DFT results

crystal & symmetry & case & method & remark & result & lab value \\
\hline
orthorhombic Ba3BiAs & Cmcm, No. 63 & - & r²SCAN+rVV10 & - & compression modulus 27 GPa & - \\
Y7B & Pmmn & - & r²SCAN & - & calculated density 4.42 g cm⁻³; formation energy ΔE_cp relative to the most competing phases 16 meV atom⁻¹; cohesive energy (E_coh) 4.48 eV/atom; electronic density of states at the Fermi level N(E_F) 0.78 per eV per atom & - \\
wurtzite cadmium telluride & P6_3mc, No. 186 & - & r²SCAN & - & calculated density 5.65 g cm⁻³; formation energy ΔE_cp relative to the most competing phases -331 meV atom⁻¹; cohesive energy (E_coh) 2.24 eV/atom & density 5.9 g/cm³ (wurtzite, 300 K); CdTe (β, F-43m): cohesive energy 2.08 eV per atom (298 K) \\
trigonal Sc2MoN4 & P3m1, No. 156 & - & r²SCAN & - & volume 10.6 Å³ per atom & - \\
BiOsO4 & Cmcm & - & r²SCAN & - & calculated density 9.73 g cm⁻³; formation energy ΔE_cp relative to the most competing phases 11 meV atom⁻¹; cohesive energy (E_coh) 4.85 eV/atom & - \\
cubic magnesium pyroarsenate & Fd-3m, No. 227 & - & r²SCAN & - & shear modulus 141 GPa; tensile modulus 344 GPa & - \\
tetragonal ZnInGaS4 & I-4, No. 82 & - & G₀W₀@r²SCAN & - & offset of the lowest direct bandgap above the fundamental bandgap in one-shot GW before excitonic corrections 0.00 eV & - \\
monoclinic yttrium zirconate & Pm, No. 6 & - & r²SCAN & - & heat of formation -3.77 eV/atom & Y2Zr2O7 (Fm-3m): formation enthalpy -985.18 kcal/mol (298 K) \\
tetragonal Sr8Ti7VN16 & P4mm, No. 99 & - & r²SCAN & - & magnetic moment 0.00 μB per atom & - \\
Ti3Mn2 & I4/mmm & u: 5.4, double counting: fixed, bands: r2scan, kelvin: 600 & r²SCAN+DMFT at 600 K with U = 5.4 eV and a fixed double counting, paramagnetic & - & DMFT spectral gap in the paramagnetic state 0.0 eV; DMFT mass enhancement 1.25; DMFT Sommerfeld coefficient C_el/T per formula unit 15.4 mJ/(mol K²); largest PM-state long-lived site magnetic moment along one axis calculated with DMFT 0.19 μB; largest single-axis instantaneous local moment from dynamical mean-field theory 1.77 μB & - \\
B2 PdCu & Pm-3m & - & r²SCAN & - & calculated energy band gap 0.00 eV & band gap 0 eV (metallic, no gap) \\
Cr3Se4 & R-3 & - & r²SCAN & - & heat of formation -0.72 eV/atom & - \\
tetragonal Cr3Mn2 & I4/mmm, No. 139 & - & r²SCAN+rVV10 & - & calculated density 6.46 g cm⁻³; formation energy ΔE_cp relative to the most competing phases 18 meV atom⁻¹; cohesive energy (E_coh) 3.62 eV/atom; electronic density of states at the Fermi level N(E_F) 0.36 per eV per atom & - \\
Cu3NiO5 & P-1 & - & HSE06 & - & maximum local magnetic moment 1.67 μB; magnetic polarization J 0.00 T; E(lowest non-FM order) − E(FM) -30 meV per magnetic atom & - \\
Ti5Co2CuC5 & P4/mmm & - & r²SCAN & - & volume 10.6 Å³ per atom & - \\
cubic ScVWO7 & P2_13, No. 198 & - & r²SCAN+rVV10 & - & calculated density 3.64 g cm⁻³; formation energy ΔE_cp relative to the most competing phases 75 meV atom⁻¹; cohesive energy (E_coh) 6.52 eV/atom & - \\
tetragonal Nb2Mn & P4_2/mnm, No. 136 & - & r²SCAN & - & shear modulus 82 GPa; tensile modulus 207 GPa & - \\
orthorhombic NiGe2O5 & Pmn2_1, No. 31 & - & r²SCAN+U & - & maximum local magnetic moment 1.67 μB; magnetic polarization J 0.00 T; E(lowest non-FM order) − E(FM) -89 meV per magnetic atom & - \\
monoclinic CuCd3O4 & Pm, No. 6 & - & r²SCAN+U & the magnetic order is undecided & maximum local magnetic moment 0.69 μB; magnetic polarization J 0.10 T; E(lowest non-FM order) − E(FM) 0.0 meV per magnetic atom & - \\
tetragonal TiRuOsO6 & P4_2nm, No. 102 & - & r²SCAN+U & - & compression modulus 263 GPa & - \\
Cs8Pb7ZnO12 & R3 & - & r²SCAN+rVV10 & - & magnetic moment 0.00 μB per atom & - \\
Fe5Co4Ge & R-3m & (0001) surface & r²SCAN & - & surface energy 2.22 J/m^2 & - \\
trigonal Zr2GeO2 & P-3m1, No. 164 & - & r²SCAN & - & calculated density 6.41 g cm⁻³; formation energy ΔE_cp relative to the most competing phases 225 meV atom⁻¹; cohesive energy (E_coh) 6.56 eV/atom; electronic density of states at the Fermi level N(E_F) 0.19 per eV per atom & - \\
Fe5Co3Ni2 & P4/mmm & - & r²SCAN & - & magnetic moment 2.21 μB per atom & - \\
rhombohedral CoRh3O6 & R3m, No. 160 & - & r²SCAN+U & the magnetic order is undecided & magnetic moment 0.07 μB per atom & - \\
Fe3Rh & Fm-3m & double counting: fixed, bands: r2scan, kelvin: 600 & r²SCAN+DMFT at 600 K with a fixed double counting & - & relative DMFT spectral weight of the magnetic ions at the poorer gap edge (taken as 0 for no gap or a gap set by a wide band) 0.00 %; DMFT average long-lived local moment per Fe atom 2.27 μB & - \\
Mo3Al4B2 & Cmmm & - & r²SCAN & - & volume 12.8 Å³ per atom & - \\
monoclinic Cd7Cr22S40 & C2, No. 5 & - & r²SCAN & - & calculated density 4.05 g cm⁻³; formation energy ΔE_cp relative to the most competing phases 30 meV atom⁻¹; cohesive energy (E_coh) 3.93 eV/atom & - \\
Ac2InWO3N3 & R3 & - & r²SCAN & - & magnetic moment 0.00 μB per atom & - \\
monoclinic Cu2Mg2O3 & Pm, No. 6 & - & r²SCAN & - & heat of formation -1.88 eV/atom & - \\
monoclinic In2NbO5 & P2/c, No. 13 & - & r²SCAN & - & volume 13.4 Å³ per atom & - \\
rhombohedral ruthenium trioxide & R-3c, No. 167 & - & r²SCAN & the magnetic order is undecided & maximum local magnetic moment 0.58 μB; magnetic polarization J 0.00 T; spin polarization ratio at the Fermi energy (absolute value) 0.00 %; E(lowest non-FM order) − E(FM) -1.3 meV per magnetic atom & - \\